compound; space group; system; functional; remark; atomic volume [A^3/atom]; expt.
ZrWO5; #31; -; GGA-PBE; -; 15; -
ordered Ta0.5Nb0.5C; #187; ε_biax = +0.75% in the (10-10) plane; PET-OMat-S (machine-learned potential); -; 12; -
VNbSiN; #160; pressurized to 4.5 GPa; PET-OMat-S (machine-learned potential); -; 13; -
tetragonal HfO2; -; -; SCAN; -; 11; HfO2 (P21/c): volume = 11.53 Å³/atom (diffraction)
ordered Sn0.5Si0.5O2; #65; -; PBE+U; -; 10; -
Hf2ZrO6; #164; pressurized to 10 GPa; PET-OMAD-S (machine-learned potential); -; 10; -
3R-MoSSe; -; -; DFT-LDA; -; 18; -
wurtzite GaAs; #186; -; GFN1-xTB (tight binding); -; 24; GaAs (F-43m): volume = 22.59 Å³/atom (diffraction)
Pd3Ru2NiSi3; #6; -; SevenNet-l3i5 (machine-learned potential); -; 14; -
Ge3C; #31; -; PET-OMAD-S (machine-learned potential); -; 17; -
LaTaO4; #115; pressurized to 4.5 GPa; CHGNet 0.3.0 (machine-learned potential); -; 12; LaTaO4 (Cmc21) at ambient pressure: volume = 13.70 Å³/atom (diffraction)
alpha-cristobalite SiO2; -; ε_biax = +0.75% in the (001) plane; rigid-ion Morse (force field); -; 14; unstrained SiO2 (P41212): volume = 14.27 Å³/atom (296 K, diffraction)
CaMnNiO4; Pmmn; -; PBE+U; -; 12; -
ordered GaTe0.5Se0.5; #156; -; PET-OMAD-S+D3(BJ) (machine-learned potential); -; 25; -
Ge2SiC; Pmm2; +2% uniaxial strain along [010]; GGA-PBE; -; 17; -
ordered W0.5Mo0.5SSe; #187; ε_biax = +3% in the (0001) plane; GFN1-xTB (tight binding); doubtful: it relaxed to a cell whose proportions differ from the given one's by over 8%; 19; -
Cs2TaNbO6; Fm-3m; at 2.5 GPa; PET-OMAD-S (machine-learned potential); -; 14; -
Ta4AlSiC2; #6; pressurized to 20 GPa; GGA-PBEsol; -; 13; -
PbCdSSe; #156; -; PET-OMat-S (machine-learned potential); -; 33; -
PtS2; P-3m1; -1% biaxial strain in the (0001) plane; rVV10; -; 19; unstrained PtS2 (P-3m1): volume = 18.26 Å³/atom (diffraction)
InGa4P2Bi3; #160; -; GGA-PBEsol; -; 28; -
Ge6SiC5; Cm; at 8 GPa; GGA-PBEsol; -; 13; -
ordered Cd0.75Hg0.25S; #156; -; r²SCAN; -; 26; -
Ta3Ni2Si; #227; pressurized to 5 GPa; MACE-MPA-0 (machine-learned potential); -; 14; -